At the PBE level, WP (tungsten monophosphide) (I4<sub>1</sub>md, no. 109) (remark: doubtful: differences from other cells or methods may come from unequal k-meshes, smearings or other settings) shows a shear modulus (VRH average) of 120.5 GPa, a Hill Young's modulus E<sub>H</sub> of 309.9 GPa, a stiffness matrix element C11 of 412.3 GPa, a stiffness matrix element C12 of 180.6 GPa, a stiffness matrix element C13 of 168.9 GPa and a stiffness matrix element C33 of 328.4 GPa.
According to MACE-MPA-0 (machine-learned potential), InLiSe (P4/mmm) has a shear modulus (VRH average) of 7.08 GPa, a Hill Young's modulus E<sub>H</sub> of 19.26 GPa, a stiffness matrix element C11 of 36.45 GPa, a stiffness matrix element C12 of 19.82 GPa, a stiffness matrix element C13 of 1.52 GPa and a stiffness matrix element C33 of 95.68 GPa.
According to MACE-MPA-0 (machine-learned potential), LaEuO<sub>3</sub> (P3m1, no. 156) has a shear modulus (VRH average) of 36.05 GPa, a Hill Young's modulus E<sub>H</sub> of 96.72 GPa, a stiffness matrix element C11 of 168.4 GPa, a stiffness matrix element C12 of 95.92 GPa, a stiffness matrix element C13 of 71.92 GPa and a stiffness matrix element C33 of 121.7 GPa.
At the PBE+U level, NiTiF<sub>6</sub> (Fm-3m, no. 225) (cell parameters taken from NiZrF<sub>6</sub>) shows a shear modulus (VRH average) of 26.91 GPa, a Hill Young's modulus E<sub>H</sub> of 67.58 GPa, a stiffness matrix element C11 of 99.42 GPa, a stiffness matrix element C12 of 19.40 GPa, a stiffness matrix element C44 of 20.53 GPa and a largest atomic spin magnetic moment of 1.848 μB.
According to PET-OMat-S (machine-learned potential), Ir<sub>3</sub>AuAlB<sub>7</sub> (Pm, no. 6) has a shear modulus (VRH average) of 35.31 GPa and a Hill Young's modulus E<sub>H</sub> of 100.4 GPa.
In the lab, NbN (hexagonal epsilon, P63/mmc) shows a shear modulus of 201 GPa (ceramic, 300 K, ultrasonic measurements). In the lab, NbN (ε, hexagonal, P63/mmc) shows a Young's modulus of 480 GPa. According to PBE, NbN (I41md) has a shear modulus (VRH average) of 232.9 GPa, a Hill Young's modulus E<sub>H</sub> of 560.2 GPa, a stiffness matrix element C11 of 687.1 GPa, a stiffness matrix element C12 of 143.3 GPa and a stiffness matrix element C13 of 139.5 GPa.
According to PET-OMAD-S+D3(BJ) (machine-learned potential), Ga<sub>6</sub>P<sub>4</sub>SbAs (Cm, no. 8) has a shear modulus (VRH average) of 42.44 GPa, a Hill Young's modulus E<sub>H</sub> of 107.2 GPa, a Poisson's ratio (Hill) of 0.263, a Vickers hardness H<sub>V</sub> from an empirical formula of 6.409 GPa, a longitudinal sound velocity v<sub>l</sub> (polycrystalline) of 5.210 km/s and a shear sound speed (polycrystalline) of 2.957 km/s.
At the MACE-MPA-0 (machine-learned potential) level, Ru<sub>3</sub>NiSi<sub>8</sub> (Pmmm, no. 47) (remark: doubtful: it relaxed to a cell whose proportions differ from the given one's by over 8%) shows a shear modulus (VRH average) of 40.81 GPa and a Hill Young's modulus E<sub>H</sub> of 113.3 GPa.
At the PET-OMAD-S (machine-learned potential) level, ZrTiMo2Si8 (Pm) shows a shear modulus (VRH average) of 68.81 GPa, a Hill Young's modulus E<sub>H</sub> of 178.6 GPa, a Poisson's ratio (Hill) of 0.298, a longitudinal sound velocity v<sub>l</sub> (polycrystalline) of 6.686 km/s, a shear sound speed (polycrystalline) of 3.588 km/s and a Debye temperature derived from elastic moduli of 490.5 K.
According to CHGNet 0.3.0 (machine-learned potential), KBiZr<sub>2</sub>O<sub>6</sub> (P4/mmm, no. 123) has a shear modulus (VRH average) of 55.34 GPa, a Hill Young's modulus E<sub>H</sub> of 148.1 GPa, a stiffness matrix element C11 of 262.0 GPa, a stiffness matrix element C12 of 74.18 GPa, a stiffness matrix element C13 of 101.7 GPa and a stiffness matrix element C33 of 304.8 GPa.
At the PET-MAD-S 1.6 (machine-learned potential) level, Sn<sub>7</sub>S<sub>2</sub>Se<sub>5</sub> (C2/m, no. 12) shows a shear modulus (VRH average) of 25.98 GPa and a Hill Young's modulus E<sub>H</sub> of 66.59 GPa.
According to PET-OMAD-S (machine-learned potential), SrAlSiH (P3m1) has a shear modulus (VRH average) of 40.45 GPa, a Hill Young's modulus E<sub>H</sub> of 96.40 GPa, a stiffness matrix element C11 of 137.6 GPa, a stiffness matrix element C12 of 41.11 GPa, a stiffness matrix element C13 of 24.47 GPa and a stiffness matrix element C33 of 59.20 GPa.
According to PET-MAD-S 1.6 (machine-learned potential), Al<sub>3</sub>B<sub>5</sub>N<sub>4</sub>As<sub>4</sub> (Cm, no. 8) has a shear modulus (VRH average) of 34.68 GPa and a Hill Young's modulus E<sub>H</sub> of 89.94 GPa.
At the PBE+D3(BJ) level, ordered HfS<sub>0.5</sub>Se<sub>1.5</sub> (P3m1, no. 156) shows a shear modulus (VRH average) of 27.26 GPa, a Hill Young's modulus E<sub>H</sub> of 65.95 GPa, a stiffness matrix element C11 of 127.7 GPa, a stiffness matrix element C12 of 24.89 GPa and a stiffness matrix element C13 of 8.98 GPa.
According to PBE, Ti<sub>3</sub>Sn<sub>3</sub>N<sub>8</sub> (P-6, no. 174) has a shear modulus (VRH average) of 31.29 GPa, a Hill Young's modulus E<sub>H</sub> of 86.54 GPa, a stiffness matrix element C11 of 147.6 GPa, a stiffness matrix element C12 of 111.1 GPa and a stiffness matrix element C13 of 87.14 GPa.
At the PET-OMat-S (machine-learned potential) level, TiH<sub>2</sub> (titanium(II) hydride) (Fm-3m, no. 225) (cell parameters taken from ZrH<sub>2</sub>) shows a shear modulus (VRH average) of 18.89 GPa, a Hill Young's modulus E<sub>H</sub> of 49.99 GPa, a stiffness matrix element C11 of 79.69 GPa, a stiffness matrix element C12 of 30.80 GPa, a stiffness matrix element C44 of 15.89 GPa and a Poisson's ratio (Hill) of 0.323.
At the PET-OMat-S (machine-learned potential) level, ScGa2Al3N6 (Cm) shows a shear modulus (VRH average) of 90.50 GPa, a Hill Young's modulus E<sub>H</sub> of 230.7 GPa, a Poisson's ratio (Hill) of 0.275, a longitudinal sound velocity v<sub>l</sub> (polycrystalline) of 8.368 km/s, a shear sound speed (polycrystalline) of 4.664 km/s and a Debye temperature derived from elastic moduli of 682.6 K.
At the MACE-MPA-0 (machine-learned potential) level, Ag<sub>5</sub>AsS<sub>4</sub> (Cmc2<sub>1</sub>, no. 36) shows a shear modulus (VRH average) of 9.29 GPa, a Hill Young's modulus E<sub>H</sub> of 24.20 GPa, a Poisson's ratio (Hill) of 0.303, a longitudinal sound velocity v<sub>l</sub> (polycrystalline) of 2.415 km/s, a shear sound speed (polycrystalline) of 1.284 km/s and a Debye temperature derived from elastic moduli of 152.7 K.
At the PBEsol level, Ca3AsCl3 (Pm-3m) shows a shear modulus (VRH average) of 27.14 GPa, a Hill Young's modulus E<sub>H</sub> of 66.74 GPa, a stiffness matrix element C11 of 98.17 GPa, a stiffness matrix element C12 of 12.60 GPa and a stiffness matrix element C44 of 19.84 GPa.
At the MACE-MPA-0 (machine-learned potential) level, Nb3WIr4Si4 (Pm) shows a shear modulus (VRH average) of 113.9 GPa, a Hill Young's modulus E<sub>H</sub> of 299.7 GPa, a Poisson's ratio (Hill) of 0.316, a longitudinal sound velocity v<sub>l</sub> (polycrystalline) of 5.786 km/s, a shear sound speed (polycrystalline) of 3.002 km/s and a Debye temperature derived from elastic moduli of 408.2 K.
According to EAM (force field), NiAg (P-6m2) has a shear modulus (VRH average) of 36.25 GPa, a Hill Young's modulus E<sub>H</sub> of 99.23 GPa, a stiffness matrix element C11 of 177.2 GPa, a stiffness matrix element C12 of 110.6 GPa, a stiffness matrix element C13 of 89.08 GPa and a stiffness matrix element C33 of 201.5 GPa.
According to PBE, TlGaSSe (R3m, no. 160) has a shear modulus (VRH average) of 20.65 GPa, a Hill Young's modulus E<sub>H</sub> of 53.95 GPa, a stiffness matrix element C11 of 74.65 GPa, a stiffness matrix element C12 of 40.25 GPa, a stiffness matrix element C13 of 27.93 GPa and a stiffness matrix element C33 of 76.44 GPa.
According to SevenNet-0 (machine-learned potential), ordered Hf<sub>0.25</sub>Zr<sub>0.25</sub>Ti<sub>0.5</sub>Si (Pm, no. 6) has a shear modulus (VRH average) of 62.77 GPa, a Hill Young's modulus E<sub>H</sub> of 163.8 GPa, a Poisson's ratio (Hill) of 0.305, a longitudinal sound velocity v<sub>l</sub> (polycrystalline) of 6.057 km/s, a shear sound speed (polycrystalline) of 3.211 km/s and a Debye temperature derived from elastic moduli of 421.5 K.
At the MACE-MPA-0 (machine-learned potential) level, YScInN<sub>3</sub> (Pm, no. 6) shows a shear modulus (VRH average) of 96.69 GPa, a Hill Young's modulus E<sub>H</sub> of 240.8 GPa, a Poisson's ratio (Hill) of 0.245, a longitudinal sound velocity v<sub>l</sub> (polycrystalline) of 6.830 km/s, a shear sound speed (polycrystalline) of 3.968 km/s and a Debye temperature derived from elastic moduli of 556.0 K.